DFT results

| Crystal | Symmetry | Case | Method | Result | observed |
|---|---|---|---|---|---|
| HfV₂MoN₂ | Imm2, no. 44 | - | DFT (LDA) | computed band gap 0.00 eV | - |
| V3Cr3Au2 | R32 | 1 + 1 superlattice | SevenNet-0 (machine-learned potential) | GH 42.08 GPa; VRH-averaged elastic modulus E 117.2 GPa; maximum zone-centre phonon frequency ω_max of the modelled cell 213.4 cm^-1; VRH Poisson's ratio 0.393; longitudinal sound velocity vl (polycrystalline) 4.789 km/s; vt (polycrystal) 2.010 km/s | - |
| galena (lead(II) sulfide) | Fm-3m, no. 225 | - | WC | GH 33.19 GPa; VRH-averaged elastic modulus E 84.66 GPa; elastic constant C11 156.3 GPa; elastic constant C12 16.15 GPa; elastic constant C44 19.07 GPa; VRH Poisson's ratio 0.276 | shear modulus = 31.9 GPa (galena, single crystal, 298 K), Young's modulus = 84 GPa (cubic, 293 K, polycrystal average from single-crystal data), C11 = 124 GPa, C12 = 29.8 GPa (galena, single crystal, 298 K), C44 = 23 GPa (300 K), Poisson's ratio = 0.28 (rock salt, ultrasonic sound velocity) |
| Ni2CuPb | Pmmn | - | MACE-MPA-0 (machine-learned potential) | enthalpy of formation 0.15 eV per atom | - |